{"compound": "Er3SiSe2", "space_group": "Immm", "method": "DFT (r2SCAN)", "cell volume per atom [Å³ per atom]": 23}
{"compound": "Ca3PI3", "space_group": "I4_132", "experiment": "volume = 33.35 Å³/atom (diffraction)", "method": "DFT (r2SCAN)", "cell volume per atom [Å³ per atom]": 34}
{"compound": "aluminum tantalum tungsten oxide AlTaWO6", "space_group": "Cmmm", "method": "r²SCAN+rVV10", "cell volume per atom [Å³ per atom]": 10}
{"compound": "Cs3TlMo2S6O24", "space_group": "P-3", "method": "r²SCAN+U", "cell volume per atom [Å³ per atom]": 16}
{"compound": "palladium sulfide Pd3S8", "space_group": "R-3", "method": "r²SCAN+rVV10", "cell volume per atom [Å³ per atom]": 18}
{"compound": "barium zinc selenide BaZnSe2", "space_group": "Pnma", "method": "r²SCAN+rVV10", "cell volume per atom [Å³ per atom]": 28}
{"compound": "Y4AuTa11O36", "space_group": "P-1", "method": "r²SCANh", "cell volume per atom [Å³ per atom]": 12}
{"compound": "Co2Ir3 intermetallic", "space_group": "C2/m", "method": "DFT (r2SCAN)", "cell volume per atom [Å³ per atom]": 13}
{"compound": "Cs2Cd2O3", "space_group": "C2/m", "method": "r²SCANh", "cell volume per atom [Å³ per atom]": 22}
{"compound": "NaGeSi2BO8", "space_group": "P-1", "method": "r²SCAN+rVV10", "cell volume per atom [Å³ per atom]": 11}
{"compound": "Sc9Sb3N8", "space_group": "P-3m1", "method": "DFT (PBEsol)", "cell volume per atom [Å³ per atom]": 14}
{"compound": "barium niobium oxide Ba7Nb2O12", "space_group": "P2/c", "method": "DFT (r2SCAN)", "cell volume per atom [Å³ per atom]": 18}
{"compound": "scandium vanadium carbide ScVC", "space_group": "C2/m", "method": "DFT (r2SCAN)", "cell volume per atom [Å³ per atom]": 14}
{"compound": "magnesium beryllium telluride MgBeTe2", "space_group": "Pca2_1", "method": "r²SCAN+rVV10", "cell volume per atom [Å³ per atom]": 27}
{"compound": "Mg8Cu3SbO12", "space_group": "P-31m", "method": "DFT (r2SCAN)", "cell volume per atom [Å³ per atom]": 12}
{"compound": "Cr3Si-type PtV3", "experiment": "volume = 13.95 Å³/atom (diffraction)", "method": "DFT (r2SCAN)", "cell volume per atom [Å³ per atom]": 14}
{"compound": "Cs4Cd6S9", "space_group": "P1", "method": "DFT (r2SCAN)", "cell volume per atom [Å³ per atom]": 30}
{"compound": "ZnSi4N4", "space_group": "P2_1/c", "method": "DFT (r2SCAN)", "cell volume per atom [Å³ per atom]": 14}
{"compound": "Ba2GeSe3", "space_group": "P3_1", "method": "DFT (r2SCAN)", "cell volume per atom [Å³ per atom]": 34}
{"compound": "Li2Pd2Zn intermetallic", "space_group": "I4/mmm", "method": "DFT (r2SCAN)", "cell volume per atom [Å³ per atom]": 14}
{"compound": "Li3SiS", "space_group": "R-3m", "method": "DFT (r2SCAN)", "cell volume per atom [Å³ per atom]": 16}
{"compound": "Cu2PtLa4Si3HCl", "space_group": "R3m", "method": "DFT (r2SCAN)", "cell volume per atom [Å³ per atom]": 21}
{"compound": "La4ON3", "space_group": "Pm-3m", "method": "DFT (r2SCAN)", "cell volume per atom [Å³ per atom]": 18}
{"compound": "Hf2O3S", "space_group": "P2_1/c", "method": "DFT (r2SCAN)", "cell volume per atom [Å³ per atom]": 13}
{"compound": "Au4Sb4P8BrF47", "space_group": "P1", "method": "HSE06+D3", "cell volume per atom [Å³ per atom]": 17}
{"compound": "KCu3Ni3ScP8O28", "space_group": "P2", "method": "r²SCAN+U", "cell volume per atom [Å³ per atom]": 11}
{"compound": "Cu2MgSn3S8", "space_group": "R-3m", "method": "r²SCAN+rVV10", "cell volume per atom [Å³ per atom]": 20}
{"compound": "sodium lanthanum oxide NaLa6O9", "space_group": "R-3m", "method": "DFT (r2SCAN)", "cell volume per atom [Å³ per atom]": 18}
{"compound": "LaMg2Zn4 intermetallic", "space_group": "I4/mmm", "method": "DFT (r2SCAN)", "cell volume per atom [Å³ per atom]": 19}
{"compound": "MoCrAl4 intermetallic", "space_group": "F222", "method": "DFT (r2SCAN)", "cell volume per atom [Å³ per atom]": 15}
{"compound": "SnCa3O3Te", "space_group": "Pmn2_1", "method": "DFT (r2SCAN)", "cell volume per atom [Å³ per atom]": 20}
{"compound": "Ca8Ga12O27", "space_group": "R3m", "method": "HSEsol", "cell volume per atom [Å³ per atom]": 15}